First-principles data

Calculations on Sr$_3$HfTi$_2$O$_9$ in P4/mmm with MACE-MPA-0+D3(BJ) (machine-learned potential) yield a lowest optical-branch frequency at the BZ center (negative for an imaginary mode) of -167.7 cm-1.
With r2SCAN+rVV10, we obtain for InGaSe2 in P4/ncc (remark: doubtful) an electronic density of states near the Fermi level (within about 0.4 eV) of 0.087 states/eV per atom.
Calculations on HfMoC2 in P4/mmm with PET-OMat-S (machine-learned potential) yield a cell volume per atom of 11 A^3/atom.
Calculations on Zr$_3$P$_2$S$_3$ in P$\bar{6}$2m (under uniaxial strain of -0.5% in the [0001] direction) with DFT (PBEsol) yield an avg. transverse strain ε$_T$ of 0.060 %.
Calculations on Ta$_3$Al$_3$C$_5$ in P6$_3$/mmc with PET-OMat-S (machine-learned potential) (remark: without LO-TO splitting) yield a highest Γ-point phonon frequency of 864 cm-1.
Calculations on Ge$_2$BiSb$_3$Te$_8$ in C222 with PET-MAD-S 1.6 (machine-learned potential) (remark: without LO-TO splitting) yield a highest Γ-point phonon frequency of 152 cm-1.
With DFT (PBEsol), we obtain for InGa2P3 in P3m1 (-3% uniaxial strain along [0001], other dimensions held) a computed E$_g$ of 1.0 eV.
With PW91, we obtain for V$_6$PtPd in P4/mmm ((001) in-plane biaxial strain of +1%) an electronic density of states near the Fermi level (within about 0.2 eV) of 1.345 states/eV per atom.
Calculations on LaYSc$_2$O$_6$ in P4/mmm with SevenNet-0 (machine-learned potential) yield a lowest optical-branch frequency at the BZ center (negative for an imaginary mode) of -212.5 cm-1.
Calculations on In$_2$Al$_2$N$_3$Sb in P3m1 (external pressure of 1 GPa) with r2SCAN+D3(BJ) yield an electronic density of states near the Fermi level (within about 0.2 eV) of 0.124 states/eV per atom.
Calculations on cubic PbTiO3 in Pm-3m with DFT (PBEsol) yield a cell volume per atom of 12 A^3/atom. Experimentally, PbTiO3 (P4mm) has a volume of 12.66 Å³/atom (90 K, diffraction).
Calculations on Ta$_3$SbS$_{10}$ in Pmm2 with DFT (PBEsol) yield an electronic density of states near the Fermi level (within about 0.4 eV) of 0.412 states/eV per atom.